{"formula": "GdCuAl2", "sg": "R-3m", "xc": "r2SCAN meta-GGA", "density [g cm⁻³]": 6.30, "energy relative to competing phases [meV/atom]": 9, "E_coh per atom [eV/atom]": 4.26, "electronic DOS g(E_F) [per eV per atom]": 0.36}
{"formula": "Ta2ReNi2", "sg": "#139", "xc": "r2SCAN meta-GGA", "atomic volume [Å³ per atom]": 14.2}
{"formula": "BaMgBiI", "sg": "#164", "xc": "r²SCAN+rVV10", "net spin moment [μ_B/atom]": 0.00}
{"formula": "HfO(OH)Cl", "sg": "#12", "xc": "HSE06 hybrid DFT", "calculated E_g [eV]": 5.92}
{"formula": "OsPtAl2", "sg": "#123", "xc": "r2SCAN meta-GGA", "formation enthalpy [eV/atom]": -0.85}
{"formula": "K3H(BH4)2", "sg": "#164", "xc": "HSE06 hybrid DFT", "calculated E_g^dir [eV]": 4.96}
{"formula": "RbAuTe", "sg": "#51", "xc": "HSEsol", "formation enthalpy [eV/atom]": -0.72}
{"formula": "Rb4PdZnSb2", "sg": "C2/m", "xc": "r²SCAN with spin-orbit coupling", "energy gap at the r²SCAN level with spin–orbit interaction [eV]": 1.24}
{"formula": "Li3MnNbO5", "sg": "P-1", "xc": "r²SCAN+U", "density [g cm⁻³]": 4.19, "energy relative to competing phases [meV/atom]": 50}
{"formula": "GdTa2V2C5", "sg": "#166", "xc": "r2SCAN meta-GGA", "density [g cm⁻³]": 10.17, "energy relative to competing phases [meV/atom]": 107, "E_coh per atom [eV/atom]": 7.23, "electronic DOS g(E_F) [per eV per atom]": 0.24}
{"formula": "Zr6RuSn2", "sg": "#189", "xc": "PBEsol, quasi-harmonic to first order", "PBEsol coefficient of linear thermal expansion (CLTE) at 300 K, averaged over the three axes [ppm/°C]": 8.9, "DFT-PBEsol average linear TEC in the range 300–1000 K [ppm/°C]": 9.4, "Grüneisen γ (PBEsol, 300 K)": 1.63, "α_V B_T (300 K, PBEsol) [MPa/K]": 3.14}
{"formula": "Rb2LiWBr6", "sg": "#160", "xc": "r2SCAN meta-GGA", "density [g cm⁻³]": 4.48, "energy relative to competing phases [meV/atom]": 49, "E_coh per atom [eV/atom]": 3.26}
{"formula": "delafossite CuAlO2", "sg": "R-3m", "xc": "r²SCAN+U", "formation enthalpy [eV/atom]": -2.36}
{"formula": "Mg3Fe2H14", "sg": "#6", "xc": "r2SCAN meta-GGA", "net spin moment [μ_B/atom]": 0.00}
{"formula": "ThAg2P2", "sg": "#164", "xc": "r2SCAN meta-GGA", "density [g cm⁻³]": 8.03, "energy relative to competing phases [meV/atom]": 2, "E_coh per atom [eV/atom]": 4.46}
{"formula": "Bi2InGaO6", "sg": "Pm", "xc": "HSE06 hybrid DFT", "calculated E_g [eV]": 3.38}
{"formula": "PbCrO3", "sg": "#148", "xc": "HSE06 hybrid DFT", "calculated E_g [eV]": 0.00}
{"formula": "paratellurite (tellurium dioxide)", "xc": "r²SCAN+D4", "formation enthalpy [eV/atom]": -1.10, "expt.": "formation enthalpy -1.12 eV/atom (298 K)"}
{"formula": "Mn6CoB6", "sg": "#65", "xc": "r2SCAN meta-GGA", "remark": "the magnetic order is undecided", "net spin moment [μ_B/atom]": 1.18}
{"formula": "TaPb7S2", "sg": "P-6m2", "xc": "r²SCAN+rVV10", "density [g cm⁻³]": 10.52, "energy relative to competing phases [meV/atom]": 25, "E_coh per atom [eV/atom]": 4.01, "electronic DOS g(E_F) [per eV per atom]": 0.40}
{"formula": "K2LiAsS4", "sg": "#121", "xc": "r²SCAN+rVV10", "net spin moment [μ_B/atom]": 0.00}
{"formula": "MgAl2Se4", "sg": "#166", "xc": "DFT (PBE)", "density [g cm⁻³]": 3.52, "E_coh per atom [eV/atom]": 3.66}
{"formula": "NaCrF3", "sg": "#9", "xc": "r2SCAN meta-GGA", "density [g cm⁻³]": 3.34, "energy relative to competing phases [meV/atom]": 95, "E_coh per atom [eV/atom]": 4.24}
{"formula": "Cu2Mn3O8", "sg": "#12", "case": "compare: mixture", "xc": "DFT (PBEsol)", "volume calculated with the PBEsol functional [Å³ per atom]": 9.82, "energy of formation ΔE_f (GGA-PBEsol) [eV/atom]": -1.362, "maximum atomic moment m_max at the PBEsol level [μ_B]": 2.33, "expt.": "volume 10.04 Å³/atom (diffraction)"}
{"formula": "KTaTe3", "sg": "#36", "xc": "r²SCAN+rVV10", "formation enthalpy [eV/atom]": -0.66}
{"formula": "NaRh2As2", "sg": "#139", "xc": "r2SCAN meta-GGA", "bulk modulus K [GPa]": 55}
{"formula": "KVCl3", "sg": "P63/mmc", "xc": "r2SCAN meta-GGA", "density [g cm⁻³]": 2.63, "energy relative to competing phases [meV/atom]": -26, "E_coh per atom [eV/atom]": 3.83}
{"formula": "Co2NiB3", "sg": "#11", "xc": "DFT (PBE)", "density [g cm⁻³]": 7.36, "energy relative to competing phases [meV/atom]": -6, "E_coh per atom [eV/atom]": 5.95, "electronic DOS g(E_F) [per eV per atom]": 0.28}
{"formula": "As3PO2S4", "sg": "#2", "xc": "r²SCAN+D4", "net spin moment [μ_B/atom]": 0.00}
{"formula": "Pb2SiO3Cl2", "sg": "I4/m", "xc": "HSE06 hybrid DFT", "calculated E_g [eV]": 4.13}
{"formula": "CsMnCl3 (cesium manganese chloride)", "sg": "#166", "xc": "r²SCAN+U+rVV10", "calculated E_g [eV]": 4.49}
{"formula": "HfMoO4(TeO3)", "sg": "#2", "xc": "r2SCAN meta-GGA", "r2SCAN electronic dielectric constant": 3.54}